DFT results

## orthorhombic Pt3Cu (Pmmm), at 7.5 GPa
DFT-PBE results
a: 2.740 angstrom
length of lattice vector b: 3.862 angstrom
cell parameter along the c axis: 5.439 angstrom
ρ_calc: 18.72 g/cm^3
⟨d_NN⟩: 2.682 angstrom
minimum distance from Cu to its nearest neighbors: 2.713 angstrom

## NbMoN2 (P-3m1), P-3m1 order with 25% unlike pairs
DFT-PBE results
density of states within about 0.4 eV of the Fermi energy: 0.407 states/eV per atom

## α-NiS (P6_3/mmc), +1.2% equibiaxial strain in (0001)
DFT-PBEsol results
atomic volume: 13 A^3/atom
lab value: unstrained NiS (P63/mmc): volume 13.60 Å³/atom (diffraction)

## orthorhombic HfZrN2 (Pmmn)
DFT-PBE results
a: 3.171 angstrom
length of lattice vector b: 5.468 angstrom
cell parameter along the c axis: 5.496 angstrom
ρ_calc: 10.38 g/cm^3
⟨d_NN⟩: 2.271 angstrom

## Fe2PdPt3Ni2 (Cmmm)
DFT (r2SCAN) results
total magnetic moment per atom: 1.3 Bohr magnetons per atom

## CdHgS2 (P3m1)
DFT (LDA) results
atomic volume: 24 A^3/atom

## trigonal PdNi2 (P-3m1)
DFT (LDA) results
total magnetic moment per atom: 0.5 Bohr magnetons per atom

## cubic La2FeAlO6 (Fm-3m), at 12 GPa
SevenNet-l3i5 (machine-learned potential) results
atomic volume: 11 A^3/atom

## trigonal GeSi4C5 (P3m1), using the SnSi4C5 cell parameters
DFT-PBEsol results
calculated VBM–CBM gap: 1.5 eV

## tetragonal Li2Be2CTe (P4mm), at 5 GPa
PW91 results
atomic volume: 12 A^3/atom

## trigonal PtPd2 (P-3m1), using the PtNi2 cell parameters
LAK results
density of states within about 0.2 eV of the Fermi energy: 1.281 states/eV per atom
mean Fermi velocity ⟨v_F⟩: 4.260 10⁵ m/s

## rhombohedral MgCd2Zn2S5 (R3m)
DFT-PBE results
a: 4.012 angstrom
cell parameter along the c axis: 49.56 angstrom
ρ_calc: 3.894 g/cm^3
⟨d_NN⟩: 2.422 angstrom
minimum distance from S to its nearest neighbors: 2.348 angstrom
d_max from S to its first coordination shell: 2.557 angstrom

## rhombohedral Cd2SeTe (R3m)
HSE06@PBE results
calculated VBM–CBM gap: 0.8 eV

## trigonal PdNiIn3 (P3m1)
DFT-PBEsol results
a: 4.439 angstrom
cell parameter along the c axis: 5.426 angstrom
ρ_calc: 9.138 g/cm^3
⟨d_NN⟩: 2.680 angstrom
minimum distance from Ni to its nearest neighbors: 2.644 angstrom
d_max from Ni to its first coordination shell: 3.010 angstrom

## WS2, 2D form
DFT-PBEsol results
CBM depth below vacuum: 3.8 eV

## orthorhombic ZrTe5 (Cmcm), uniaxial strain ε = +3% along [100]
PBE+D3(BJ) results
atomic volume: 33 A^3/atom

## orthorhombic SnSi5 (Imm2)
PBE0@PBE results
calculated VBM–CBM gap: 1.5 eV

## monoclinic SnSi5C6 (Cm)
DFT-PBE results
remark: doubtful: it includes the strain energy of another functional's geometry
formation energy from the elements: 0.0 eV atom⁻¹

## monoclinic ZrTiO4 (Pc), strained +5.4% in shear between [001] and [010]
DFT-PBEsol results
calculated minimum direct band gap: 2.937 eV
lab value: unstrained ZrTiO4 (alloy, Pbcn): band gap 3.65 eV (diffuse reflectance at room temperature)

## Na5NiSC2 (P4/mmm), on the lattice of Na5NiSO2
DFT-PBEsol results
total magnetic moment per atom: 0.1 Bohr magnetons per atom

## TaWMo2S8 (Pmm2)
GFN1-xTB (tight binding) results
atomic volume: 17 A^3/atom

## tetragonal MnFePd (I4mm)
MACE-MPA-0 (machine-learned potential) results
remark: doubtful: it relaxed to a cell whose proportions differ from the given one's by over 8%
modulus of rigidity (Hill average): 52.60 GPa
aggregate Young's modulus Y (VRH): 136.3 GPa
maximum phonon frequency at Γ (simulation cell): 201.9 cm^-1

## Sn2GeSi (Pm), -3% uniaxial strain along [001]
MACE-MPA-0 (machine-learned potential) results
atomic volume: 28 A^3/atom

## hexagonal La2O2S (P-3m1), +0.75% equibiaxial strain in (0001)
MACE-MPA-0 (machine-learned potential) results
remark: without LO-TO splitting
ω_max(Γ): 378 cm^-1

## BaCaHf2O6 (P4/mmm), at 10 GPa
DFT-PBEsol results
m_e*: 0.45 m_e

## tetragonal LuPb2NbO6 (P4/mmm)
DFT-PBEsol results
atomic volume: 14 A^3/atom

## orthorhombic Ca2Si (Pnma), strained +1.8% in shear between [100] and [010]
DFT (r2SCAN) results
softest optical mode frequency at q = 0 (negative if unstable): 93.17 cm^-1

## tetragonal Sc3Al2N5 (I4/mmm)
DFT-PBE results
remark: doubtful
softest optical mode frequency at q = 0 (negative if unstable): 105.9 cm^-1

## monoclinic Mo3CrN4 (C2/m)
hybrid DFT (HSE06) results
highest spin moment of any atom: 2.255 μ_B

## hexagonal ZnGeN2 (P-6m2)
r²SCAN+D3(BJ)-ATM results
formation energy from the elements: 0.7 eV atom⁻¹

## orthorhombic SiGe (Pmc2_1)
HSE06@PBE results
calculated minimum direct band gap: 1.249 eV

## monoclinic MnFe4Ni5 (P2/m)
MACE-MPA-0 (machine-learned potential) results
remark: without LO-TO splitting
ω_max(Γ): 260 cm^-1